At the r2SCAN level, the CuO₂Ti₄ (1 3 1) surface in Cmcm, #63 shows a γ_surf of 1.86 J m-2.
At the r2SCAN level, the CuAl2-type NiZr₂ (3 1 2) surface (treated as non-magnetic) shows a workfunction of 3.75 eV.
At the r²SCAN+rVV10 level, NaCd4O5 in Immm shows a net magnetization of 0.10 μB per atom.
At the r2SCAN level, the Au₂Mg₇Pt₂ (1 3 2) surface in Imm2, #44 shows a γ_surf of 1.05 J m-2.
According to Boltzmann equation in r²SCAN, IO₉SmV₂ in Pbcm, #57 has an off-diagonal share of the lattice thermal conductivity at 300 K from r2SCAN Boltzmann transport of 25.22 % and a mode-averaged phonon linewidth normalized by frequency at 300 K with the r2SCAN meta-GGA of 2.8 %.
According to TASK, Ca₇N₆Sn in Ibam, #72 has a computed band gap E_g of 2.55 eV.
At the r²SCAN+rVV10 level, Nd₂PbSe₈Si₂ in Cc, #9 shows a B_0 of 42 GPa.
According to Boltzmann equation in r²SCAN+rVV10, Cu₂In₂S₃Te in C2, #5 has an off-diagonal share of the lattice thermal conductivity at 300 K from r2SCAN Boltzmann transport of 1.42 %, a lattice thermal conductivity anisotropy ratio κ_max/κ_min at 300 K (BTE, r2SCAN) of 1.11, a smallest principal value of the lattice thermal conductivity tensor at 300 K from the Boltzmann transport equation with r²SCAN of 6.18 W/m-K, a r2SCAN Boltzmann-equation mean phonon linewidth relative to frequency at 300 K of 2.19 % and a mean phonon thermal conductivity κ_ph at 300 K calculated using r2SCAN with van der Waals corrections of 6.42 W/m-K.
At the r2SCAN level, MgNd₂Ni₂ in P4/mbm, #127 shows a formation energy from the elements of -0.25 eV per atom.
According to HSE06+D3, O₅Rb₂Se₂ in P1, #1 has a formation energy from the elements of -1.31 eV per atom.
At the r²SCAN+rVV10 level, AgAlSiTe₄ in I4̄, #82 shows a theoretical density of 5.26 g/cm3, an energy above the convex hull of competing phases of -7 meV/atom and an E_coh of 3.38 eV per atom.
According to r2SCAN, the (021) surface of Rh2ZrSi in Pnma has a workfunction of 4.06 eV.
According to HSE06, As₄BeCdGe₂ in I4̄, #82 has an electron complexity factor (HSE06) of 1.9, an effective mass m* of electrons along the axis of smallest mass from the HSE06 hybrid functional of 0.21 m_e, a largest principal electron effective mass (HSE06) of 0.29 m_e, a min[E_CB2(k) − E_CB1(k)] for k near the CBM (HSE06) of 0.66 eV, an assured electron Fermi-surface complexity factor N_v*K* at the HSE06 level of 1.9 and an assured conduction-band density of states effective mass at the HSE06 level of 0.32 m_e.
According to r²SCAN+rVV10, CdGaNO in Pca2₁, #29 has a formation energy from the elements of -0.97 eV per atom.
At the Boltzmann equation in the hybrid HSE06, with Lu's mass set to 45 level, Ga₈Lu₃Os₃Sb in Pm3̄m, #221 (temperature: 300, mass of: Lu, mass: 45.0) shows an average phonon linewidth-to-frequency ratio at 300 K from the HSE06 Boltzmann transport equation with the mass of one element altered of 1.95 %, a proportion of lattice thermal conductivity due to interband phonon tunnelling at 300 K (Boltzmann transport, HSE06, modified mass for one element) of 8.98 %, a proportion of heat-carrying phonon scattering due to 4-phonon interactions at 300 K (Peierls-Boltzmann equation, HSE06 hybrid functional, one element assigned a different mass) of 5.1 % and a phonon mean free path at 50% cumulative lattice thermal conductivity at 300 K (BTE, HSE06, one element's mass changed) of 26.9 nm.
At the r²SCAN, for the best-conducting or the mean polarisation level, Fe5Co4Ge in C2/m (remark: above a zero of ε1 at 6.71 eV that is too damped to count) shows an energy ħω_pl of the lowest plasma resonance (highest-conductivity or mean polarisation) of 16.52 eV.
According to G₀W₀@r²SCAN, As₂CsRh₂ in I4/mmm, #139 has a hot-electron lifetime at 2 eV (G0W0) of 3.2 fs, a G0W0 electron inelastic mean free path at 2 eV of 1.4 nm, a G0W0 electron inelastic mean free path at 5 eV of 1.44 nm, a τ_h at 2 eV (G₀W₀) of 7.5 fs and a G0W0 hole inelastic mean free path at 2 eV of 2.3 nm.
According to r2SCAN, Ge₄Ni₄Pr₃ in Immm, #71 (remark: 4f levels left out) has a computed band gap E_g of 0.00 eV.
According to r²SCAN, from the Fermi surface, CaNbO₆SrTi in F4̄3m, #216 has an average Drude plasma frequency of 3.62 eV.
At the r2SCAN level, Ga₆IrLa in P4/mmm, #123 shows a charge-current spin polarization P_j (majority spin positive) of 0.00 %, a min. plasma freq. over all directions of 4.20 eV, a maximum directional plasma frequency ω_p,max of 5.22 eV, a resistivity × mean free path (ρλ) of 15.4 10⁻¹⁶ Ω m², a resistivity–mean free path product along the most favorable axis of 13.4 10⁻¹⁶ Ω m² and a ρ_0λ along the worst transport axis of 21.9 10⁻¹⁶ Ω m².
According to r2SCAN, Zr2Be2Zn in Cmmm has an electron-phonon resistivity at 300 K along the direction of highest conductivity of 26.43 micro-ohm cm.
At the r²SCAN+rVV10 level, AgCdInSe₃ in Cm, #8 shows a highest principal lattice thermal conductivity (LTC) at 300 K from an r2SCAN phonon BTE calculation of 1.04 W/m-K.
At the r²SCAN, from the optical spectrum level, OSc₂ in I4₁/amd, #141 shows a plasma frequency of the Drude term of 2.60 eV.
At the an optimally tuned hybrid with spin-orbit coupling level, TiSn9O20 in C2/m shows a computed band gap E_g of 3.83 eV.
According to HSE06, Ag₂BeSe₄Sn in I4̄, #82 has a computed minimum vertical gap between the valence and conduction bands of 1.46 eV, a theoretical density of 5.57 g/cm3 and an energy above the convex hull of competing phases of 1 meV/atom.
According to r2SCAN, the CdGe₂Tm₂ (2 1 1) surface in P4/mbm, #127 has a workfunction of 3.81 eV.
At the Meep, on r²SCAN with the gap of HSE06 level, Ba₃Cr₂MoO₉ in P6₃/mmc, #194 shows a WGP extinction ratio at 365 nm of 9.8 dB and a wire-grid transmission for the passed polarisation at 365 nm of 56 %.
At the r²SCAN+rVV10 level, the CaNi₃ (0001) surface in R3̄m, #166 shows a workfunction of 2.84 eV.
At the r²SCAN+rVV10 level, STeY₂ in R3m, #160 shows a theoretical density of 5.67 g/cm3, an energy above the convex hull of competing phases of 15 meV/atom, an E_coh of 5.53 eV per atom and a density of states at the Fermi energy of 0.09 per eV per atom.
Measurements on AlCuO2 (R-3m) find a volume of 10.04 Å³/atom (diffraction). According to r2SCAN, 3R-AlCuO₂ has a volume per atom of 9.9 Å^3/atom.
According to r²SCAN+rVV10, S₅Tl₂ in P2₁2₁2₁, #19 has a net magnetization of 0.00 μB per atom.
At the PBEsol, from the Fermi surface level, CeRu2Si2 in I4/mmm shows an average Drude plasma frequency of 2.09 eV.